crystal	symmetry	functional	cell volume per atom [A^3/atom]	experimental value
(H3O)PbFe5(HSO4)6(SO4)6	P1	r2SCAN+U+rVV10	11.9	-
Zn4In6Se13	I-43m, #217	DFT (r2SCAN)	30.6	-
HfMo2	Fd-3m	DFT (r2SCAN)	17.9	volume = 17.97 Å³/atom (diffraction)
Ti3Au3C2	R-3m, #166	DFT (r2SCAN)	14.0	-
Ba2Ac5As3S4	I4/mmm, #139	DFT (r2SCAN)	31.8	-
AcRh2Ge2	P4/nmm, #129	DFT (r2SCAN)	19.4	-
Ti2GeN4	Fd-3m, #227	DFT (r2SCAN)	10.5	-
MoRe4C3	P-6m2, #187	DFT (r2SCAN)	11.2	-